With DFT (PBEsol), we obtain for Cu substituting for Pb in BaPbTi2O6 [I4mm] (1 in 4) a length of lattice vector a of 5.518 Å, a lattice parameter c of 8.521 Å, a mean dopant-site bond length (CN = 8) of 2.424 Å and a relative variation of the volume per atom of 2.264 %.

Calculations on Ge3Si [P-1] with DFT (PBEsol) yield a length of lattice vector a of 3.979 Å, a b-axis length of 6.874 Å and a lattice parameter c of 6.881 Å.

Calculations on scandium orthoaluminate [Cm, no. 8] with DFT (PBE) yield a length of lattice vector a of 12.65 Å, a b-axis length of 3.140 Å, a lattice parameter c of 5.963 Å and a β (conventional cell) of 104.5 degrees.

With PBE+D3(BJ), we obtain for CdI2-type platinic oxide a length of lattice vector a of 3.141 Å, a lattice parameter c of 4.153 Å, a calculated density of 10.62 g/cm^3, a mean nearest-neighbor separation of 2.041 Å and an average interlayer distance d of 4.153 Å. When it is measured, a = 3.08, c = 4.19 Å (hexagonal) and the density is 10.2 g/cm³.

Calculations on a tantalum dopant on a molybdenum site in Co2 Mo1 [I4_1/amd, no. 141] (doped at 1 in 8, biaxially strained by -1.2% in the (001) plane) with DFT (PBEsol) yield a length of lattice vector a of 4.572 Å, a lattice parameter c of 6.615 Å, a mean dopant-site bond length (CN = 16) of 2.749 Å and a relative variation of the volume per atom of 0.431 %.

Calculations on an antimony dopant on a chromium site in chromous fluoride [P2_1/c, no. 14] (doped at 1 in 12, biaxially strained by -1.2% in the (100) plane) with DFT (PBEsol) yield a length of lattice vector a of 3.703 Å, a b-axis length of 4.617 Å, a lattice parameter c of 5.445 Å, a mean dopant-site bond length (CN = 4) of 2.239 Å and a relative variation of the volume per atom of 4.236 %.

With DFT-LDA, we obtain for a copper dopant on a magnesium site (site 2 of 2) in Cd1 Mg6 Se8 Zn1 [Cmmm, no. 65] (1 of 12 replaced) a length of lattice vector a of 7.577 Å, a b-axis length of 21.80 Å, a lattice parameter c of 3.797 Å, a mean dopant-site bond length (CN = 6) of 2.628 Å and a relative variation of the volume per atom of -0.670 %.

Calculations on a nitrogen dopant on an oxygen site (next to 2 Al and 1 Si) in Al2 Ga2 O8 Si1 [Cm, no. 8] (doped with 12.5% nitrogen) with r2SCAN meta-GGA yield a length of lattice vector a of 12.06 Å, a b-axis length of 2.927 Å, a lattice parameter c of 9.219 Å, a mean dopant-site bond length (CN = 3) of 1.874 Å and a relative variation of the volume per atom of 2.227 %.

Calculations on a carbon dopant on a nitrogen site (next to 1 Al and 3 In) in Al2 In1 N3 [P6_3mc, no. 186] (1 of 18 replaced) with DFT (PBEsol) yield a length of lattice vector a of 3.236 Å, a lattice parameter c of 16.04 Å, a mean dopant-site bond length (CN = 4) of 2.059 Å and a relative variation of the volume per atom of 0.473 %.

With r2SCAN meta-GGA, we obtain for pyrite-type rhodium ditelluride a length of lattice vector a of 6.502 Å. In the lab, it shows a = 6.441 Å (C2, low temperature form).

With PBE+D3(BJ), we obtain for P substituting for Se in 1T-PtSe2 [P-3m1] (1 in 18) a length of lattice vector a of 3.763 Å, a lattice parameter c of 4.791 Å, a mean dopant-site bond length (CN = 3) of 2.415 Å and a relative variation of the volume per atom of -1.147 %.

With r2SCAN meta-GGA, we obtain for In3Ga2AlSb6 [P3m1] a length of lattice vector a of 4.494 Å and a lattice parameter c of 22.07 Å.

Calculations on caesium tin iodide [R-3m, no. 166] with r2SCAN meta-GGA yield a length of lattice vector a of 8.798 Å, a lattice parameter c of 10.77 Å, a calculated density of 4.362 g/cm^3, a mean nearest-neighbor separation of 3.368 Å and an average distance d_avg from Sn to the 6 nearest atoms of 3.110 Å.

With DFT (PBE), we obtain for Ni [Fm-3m] a length of lattice vector a of 3.518 Å, a calculated density of 8.955 g/cm^3, a mean nearest-neighbor separation of 2.487 Å and a minimum nearest-neighbour distance of 2.487 Å. As measured, it has a = 3.524 Å (fcc) and a density of 8.9 g/cm³ (fcc, 298 K).

With DFT (PBE), we obtain for Ge1 Hf2 O8 Si1 [I-4, no. 82] a length of lattice vector a of 4.830 Å and a lattice parameter c of 10.61 Å.

With DFT (PBEsol), we obtain for CuAu-I-type PtMn (remark: not the ground state) a length of lattice vector a of 2.865 Å and a lattice parameter c of 3.508 Å. Experimentally, it has a = 2.83, c = 3.665 Å (L1_0, primitive tetragonal cell).

With DFT (PBEsol), we obtain for Ba1 Hf1 Te3 [Pnma, no. 62] a length of lattice vector a of 8.015 Å, a b-axis length of 11.04 Å, a lattice parameter c of 7.465 Å, a calculated density of 7.026 g/cm^3, a mean nearest-neighbor separation of 2.956 Å and a minimum nearest-neighbour distance of 2.840 Å.

With DFT (PBEsol), we obtain for Ba substituting for Rb in RbAgF3 [I4/mcm] (1 in 6) a length of lattice vector a of 6.191 Å, a lattice parameter c of 8.681 Å, a mean dopant-site bond length (CN = 12) of 2.964 Å and a relative variation of the volume per atom of 1.409 %.

With DFT (PBEsol), we obtain for Al1 As2 Ga1 [Cm, no. 8] a length of lattice vector a of 13.34 Å, a b-axis length of 4.024 Å, a lattice parameter c of 6.962 Å, a calculated density of 4.450 g/cm^3, a mean nearest-neighbor separation of 2.461 Å and a β (conventional cell) of 100.1 degrees.

Calculations on an arsenic dopant on a carbon site (next to 3 Si and 1 Ta) in C2 Si1 Ta1 [P3m1, no. 156] (doped with 12.5% arsenic) with DFT (PBEsol) yield a length of lattice vector a of 3.256 Å, a lattice parameter c of 5.629 Å, a mean dopant-site bond length (CN = 4) of 2.355 Å and a relative variation of the volume per atom of 6.225 %.

With r2SCAN meta-GGA, we obtain for a zinc dopant on an aluminum site (next to 1 As, 1 P and 2 Sb) in Al5 As3 Ga1 P2 Sb1 [Cm, no. 8] (doped with 6.67% zinc) a length of lattice vector a of 14.98 Å, a b-axis length of 3.949 Å, a lattice parameter c of 9.654 Å, a mean dopant-site bond length (CN = 4) of 2.495 Å and a relative variation of the volume per atom of -0.502 %.

With DFT (PBEsol), we obtain for a gallium dopant on a mercury site in Hg1 S2 Zn1 [P3m1, no. 156] (doped with 25% gallium) a length of lattice vector a of 3.917 Å, a lattice parameter c of 6.605 Å, a mean dopant-site bond length (CN = 4) of 2.357 Å and a relative variation of the volume per atom of -1.239 %.

With r2SCAN meta-GGA, we obtain for Ag2 Pd1 Sn1 [Pmmn, no. 59] a length of lattice vector a of 4.730 Å, a b-axis length of 5.687 Å, a lattice parameter c of 5.272 Å, a calculated density of 10.32 g/cm^3, a mean nearest-neighbor separation of 2.816 Å and a minimum nearest-neighbour distance of 2.807 Å.

With DFT-LDA, we obtain for a silver dopant on a zinc site in Mg1 O2 Zn1 [P-4m2, no. 115] (1 of 8 replaced) a length of lattice vector a of 3.217 Å, a lattice parameter c of 4.500 Å, a mean dopant-site bond length (CN = 4) of 2.167 Å and a relative variation of the volume per atom of 1.657 %.

Calculations on In substituting for Ge (6-fold site) in Sn2Ge3SiN8 [Cm] (1 in 6) with DFT (PBEsol) yield a length of lattice vector a of 10.42 Å, a b-axis length of 5.993 Å, a lattice parameter c of 6.052 Å, a mean dopant-site bond length (CN = 6) of 2.171 Å and a relative variation of the volume per atom of 2.801 %.

Calculations on La2 O6 W1 [I-42m, no. 121] with DFT (PBEsol) yield a length of lattice vector a of 4.258 Å, a lattice parameter c of 16.23 Å, a calculated density of 6.297 g/cm^3, a mean nearest-neighbor separation of 2.063 Å and an average distance d_avg from W to the 4 nearest atoms of 1.786 Å.

With DFT (PBE), we obtain for N2 Nb1 Ti1 [P-6m2, no. 187] a length of lattice vector a of 2.937 Å, a lattice parameter c of 5.579 Å, a calculated density of 6.724 g/cm^3, a mean nearest-neighbor separation of 2.189 Å and a minimum nearest-neighbour distance of 2.182 Å.

Calculations on In4GaAs5 [R3m] with DFT (PBEsol) yield a length of lattice vector a of 4.249 Å, a lattice parameter c of 52.08 Å, a calculated density of 5.527 g/cm^3, a mean nearest-neighbor separation of 2.579 Å and a minimum nearest-neighbour distance of 2.456 Å.

Calculations on Ga1 In3 N4 [Pm, no. 6] with DFT-LDA yield a length of lattice vector a of 5.543 Å, a b-axis length of 3.409 Å, a lattice parameter c of 5.939 Å and a β (conventional cell) of 90.11 degrees.

Calculations on Fe1 Ge3 La1 [I4mm, no. 107] with DFT (PBEsol) yield a length of lattice vector a of 4.306 Å, a lattice parameter c of 9.893 Å, a calculated density of 7.470 g/cm^3, a mean nearest-neighbor separation of 2.457 Å and a minimum nearest-neighbour distance of 2.255 Å. Experiment gives it a = 4.366, c = 9.973 Å (295 K, diffraction).

Calculations on a sulfur dopant on a phosphorus site (site 4 of 5) in Al2 Ga3 P5 [Cm, no. 8] (1 of 15 replaced) with DFT (PBE) yield a length of lattice vector a of 6.782 Å, a b-axis length of 3.892 Å, a lattice parameter c of 16.03 Å, a mean dopant-site bond length (CN = 4) of 2.458 Å and a relative variation of the volume per atom of 0.415 %.

With DFT (PBE), we obtain for B2 Co1 Fe1 [Amm2, no. 38] a length of lattice vector a of 3.002 Å, a b-axis length of 2.869 Å, a lattice parameter c of 7.311 Å, a calculated density of 7.194 g/cm^3, a mean nearest-neighbor separation of 1.967 Å and a minimum nearest-neighbour distance of 1.836 Å.